DFT results

monoclinic Hf2S6V (space group C2/m) (+3.6% (010) biaxial strain) was studied in PBE+D3(BJ), where its atomic volume equals 21.2 Å3/atom. rhombohedral Ga2PSb (space group R3m) (with the lattice vectors of Ga2PAs) was studied in DFT-r2SCAN (remark: doubtful), where its electronic density of states near the Fermi level (within about 0.2 eV) equals 0.014 states/eV per atom. monoclinic Ge6SeSnTe6 (space group Cm) (uniaxially strained by +3% along [100]) was studied in DFT-PBE, where its atomic volume equals 28.8 Å3/atom. monoclinic Ge2N8Si3Sn (space group Pm) was studied in optB88-vdW (remark: doubtful), where its hole effective mass (harmonic mean over directions) equals 2.681 mₑ. IrNiGeSi (space group Pm) was studied in MACE-MPA-0 (machine-learned potential), where its lowest optical phonon frequency at Γ (imaginary shown as negative) equals 89.46 cm⁻¹. HfZrN2 (space group P4/mmm) was studied in DFT-PBE, where its lowest optical phonon frequency at Γ (imaginary shown as negative) equals 166.5 cm⁻¹. Within DFT-r2SCAN, tetragonal GaLa2O6Sc (space group P4/mmm) (at p = 10 GPa) is found to have a calculated E_g (direct) of 3.383 eV. Within HSE06@PBE, rhombohedral Li2O6SbTa (space group R3) is found to have a calculated energy gap of 4.74 eV. Within DFT-r2SCAN, monoclinic CSi7 (space group C2/m) is found to have an atomic volume of 17.3 Å3/atom. CuAu-ordered AlAs2Ga (space group P-4m2) (uniaxially strained by +0.5% along [100]) was studied in DFT (LDA), where its calculated energy gap equals 0.98 eV. orthorhombic BaO2SV (space group Pmm2) (uniaxially strained by +2.25% along [010], zero transverse strain) was studied in DFT-PBEsol, where its electronic density of states near the Fermi level (within about 0.2 eV) equals 0.445 states/eV per atom, its electron spin polarization in an energy window around E_F equals 78.58 % and its largest atomic spin magnetic moment equals 0.732 μ_B. Mo2GeSi3 (space group Aem2) was studied in DFT-PBE, where its electronic density of states near the Fermi level (within about 0.4 eV) equals 0.153 states/eV per atom. β-NTa2 was studied in DFT (LDA), where its electronic density of states near the Fermi level (within about 0.2 eV) equals 0.341 states/eV per atom. Within DFT-PBE, trigonal Ge5Sn3 (space group P3m1) (-1% (11-20) biaxial strain) is found to have an atomic volume of 28.0 Å3/atom. Ba2FeSnO6 (space group P4/mmm) (-1.5% uniaxial strain along [001]) was studied in DFT-PBE, where its largest atomic spin magnetic moment equals 3.113 μ_B. A 2D sheet of Hf2S5Se3Zr2 (isotropic in-plane strain of +3%) was studied in PET-OMAD-S (machine-learned potential), where its strain-induced change in total energy equals 16.58 meV per atom and its mean in-plane 2D stress (positive = tensile) equals 2.180 N/m. Within DFT-PBEsol, tetragonal InNbO6Sr2 (space group P4/mmm) is found to have a calculated energy gap of 0.17 eV. Experimentally, WMoS4 (alloy, P63/mmc) has a smallest direct gap of 1.85 eV (photoluminescence). WMoS4 (space group P-6m2) was studied in HSE06@PBE, where its calculated E_g (direct) equals 2.026 eV. Within DFT-PBEsol, hexagonal N2TaTi (space group P-6) (-1.5% (0001) biaxial strain) is found to have an atomic volume of 10.4 Å3/atom. Experiment gives MgO (Fm-3m) a band gap of 7.7 eV (approximate). B3 MgO was studied in PBE0, where its calculated energy gap equals 5.90 eV. V2TaNbO8 (space group Pm) (no spin) was studied in DFT-PBE, where its electronic density of states near the Fermi level (within about 0.4 eV) equals 0.709 states/eV per atom. Within DFT-PBEsol, trigonal Al10FeTa (space group P312) is found to have a mass per unit volume of 4.649 g cm⁻³, an average nearest-neighbour interatomic distance of 2.698 Å, a lattice parameter a of 4.871 Å, a c lattice constant of 8.805 Å and a Fe-site bond length averaged over the 12 nearest neighbours of 2.737 Å. Within DFT (LDA), tetragonal CaHMgN (space group I4_1md) is found to have an effective mass of electrons of 0.70 mₑ. Within DFT-HSE06, tetragonal Ba3O9SnTi2 (space group P4/mmm) (at p = 15 GPa) is found to have a calculated energy gap of 3.39 eV.